Simulation summary

Eu2PtAu (Fm-3m)
functional: DFT-PBEsol
net spin moment: 3.45 Bohr magnetons per atom

L12 PtFe3
functional: DFT-PBEsol
net spin moment: 1.98 Bohr magnetons per atom
experimental value: Fe0.75Pt0.25 (alloy, Fm-3m): saturation moment per atom = 2.2 μB (magnetization)